DFT-PBEsol gives neutral Hf on the Zr site (Hf$_\text{Zr}$) in a sheet of ordered Hf$_{0.5}$Zr$_{0.5}$Se$_{2}$ (24-atom cell) an ionization potential of 5.52 eV. DFT (LDA) gives the (110) surface plane of tetragonal Ir$_{4}$Pt in I4/m (12.9 Å film) a DOS within ~0.2 eV of E$_{F}$ of 1.143 states/eV per atom. DFT-PBEsol gives the (100) surface of FeCoNi in I4mm (6.1 Å film) a surface energy per unit area of 2.74 J m⁻². DFT (LDA) gives trigonal ordered Hf$_{0.5}$Zr$_{0.5}$S$_{1.5}$Se$_{0.5}$ in P3m1 a calculated maximum bandgap in the neighbourhood of the Fermi energy of 0.314 eV and a calculated highest occupied to lowest unoccupied eigenvalue gap of 0.314 eV. DFT-PBEsol gives tetragonal bismuth oxyselenide in I4/mmm a calculated electronic band gap of 0.44 eV. In the lab, WS2 (R3m) shows an ionisation energy of 5.74 eV (film, 1 layer). MS2 gives a free-standing 2D crystal of hexagonal tungsten disulphide in P6$_{3}$/mmc (3 layers) an ionization potential of 5.29 eV. DFT (LDA) gives Ga4Sb3P in P-43m a DOS within ~0.4 eV of E$_{F}$ of 0.036 states/eV per atom. HSE06@PBE predicts that the (010) surface of Li2TaNbO6 in Amm2 (9.8 Å film) has a calculated electronic band gap of 5.10 eV.